HSE06 predicts that ordered In₀.₇₅Ga₀.₂₅N [P4̄3m] (remark: doubtful: it includes the strain energy of another functional's geometry) has an enthalpy of mixing ΔH_mix from the F4̄3m end members InN and GaN of 34.06 meV per atom.
PBE+D3(BJ) gives KNa3Ba2Sn2O8 [P1] (remark: doubtful) an orientationally averaged effective hole mass (harmonic average) of 1.570 m_0.
WC predicts that the (111) surface of cubic strontium fluoride (16.6 Å film) (remark: doubtful: it includes the strain energy of another functional's geometry) has a surface formation energy of 0.36 J m⁻². Experiment gives it a surface energy of 0.43 J/m² (single crystal, (111) face, cleavage).
HSE06@PBE gives Cs2LiSbBr6 [Amm2] a calculated band gap of 0.95 eV.
PBE gives the (110) surface of MnFeNi₂ intermetallic [P4mm] (5.2 Å film) a mean NN distance of 2.454 angstrom, a separation of the film's two opposite outermost atomic planes of 4.119 angstrom and a minimum distance between any two atoms of 2.426 angstrom.
SevenNet-l3i5 (machine-learned potential) predicts that TiSn2SiO8 [P3m1] has an atomic volume of 24.9 A^3/atom.
PET-MAD-S 1.6 (machine-learned potential) gives In₃P₂As [I4/mmm] (remark: without LO-TO splitting) a highest-frequency Γ mode without LO–TO splitting of 246 cm⁻¹.
PET-OMAD-S (machine-learned potential) predicts that a Bi(S) center (next to 3 Ti) in titanium molybdenum sulfide (TiMoS₄) [P6̄m2] (1 in 16) (remark: doubtful: it includes the strain energy of another functional's geometry) has a substitution energy E_sub of 1.59 eV.
revTPSS gives a Zn(Al) center in face-centered cubic aluminum (1 in 27) a N(E) within ~0.4 eV of E_F of 0.368 states/eV per atom.
PBE gives MgMn₂Ir intermetallic [Ama2] (remark: not the ground state) a total magnetic moment per atom of 1.88 μ_B/atom.
PBE gives Hf₂TiC₂N [I4mm] a N(E) within ~0.4 eV of E_F of 0.235 states/eV per atom.
AM05 gives CrN [I4/mmm] a largest atomic spin magnetic moment of 2.233 μB. Experiment gives CrN (orthorhombic antiferromagnetic, Pnma) an ordered moment of 2.36 μB (for Cr, neutron diffraction).